formula  symmetry  case  theory  volume [Å³/atom]  measured
TbNi2Pb  Fm-3m, #225  -  r2SCAN  17.4  -
TcPdAl2  Fm-3m  -  PBE  14.1  -
Hf4CNCl4  P2/m, #10  -  r²SCAN+rVV10  17.5  -
La4PtO5  P-3m1, #164  -  r2SCAN  18.2  -
YbSn3  Pm-3m  -  r2SCAN  25.7  volume 25.68 Å³/atom (diffraction)
K2Ti6O13  C2/m, #12  -  r2SCAN  13.8  -
SrCo2BP  I4mm, #107  -  r²SCAN+rVV10  14.7  -
BaRhSi  P213, #198  -  r2SCAN  24.4  -
Zr5Bi3Sb  P63/mcm, #193  -  r2SCAN  23.4  -
Co2TiSi  Fm-3m, #225  non-spin-polarized  r2SCAN  11.4  -
WTe2I  Pmmn, #59  -  r²SCAN+rVV10  29.7  -
Li2SiS3  Imm2, #44  -  r2SCAN  19.3  -
half-Heusler ScPdSb  -  -  r2SCAN  21.3  -
LiMgCd  Cmcm  -  r2SCAN  19.4  -
BiCdO2I  I4mm  -  r²SCAN+rVV10  20.4  -
URuGa2  Cmcm, #63  -  r2SCAN  18.0  -
AcAlGeO5  Pbam, #55  -  r2SCAN  12.2  -
PdGe2S2  R-3, #148  -  r2SCAN  20.3  -
ZrAuGa  F-43m, #216  -  r2SCAN  20.5  -
O3-NaScO2  R-3m, #166  -  HSE06  11.7  volume 11.77 Å³/atom (diffraction)
Ba2SrO2  P-3m1, #164  -  r2SCAN  26.0  -
GaGe2P  R3m, #160  -  HSE06  21.7  -
Ba2ZnTeO6  R-3m, #166  -  r²SCAN+rVV10  13.9  -
SrZnGe  P63/mmc, #194  -  r2SCAN  24.4  -
LiBeGe  F-43m, #216  -  PBEsol  13.6  -
Mo2Os  Cmcm, #63  -  r2SCAN  15.3  -
CsNaBaH4  I4mm, #107  -  r2SCAN  20.1  -
K6(B3O6)(N3)3  R32, #155  -  r2SCAN  17.5  -
Hg2P3Cl  C2/c, #15  -  r²SCAN+rVV10  21.9  -
LuZr3  Pm-3m, #221  -  r2SCAN  24.3  -
ScGaAl2  P4/mmm  -  PBE  17.2  -
Li2ZnAl  F-43m  -  r²SCAN+rVV10  14.6  -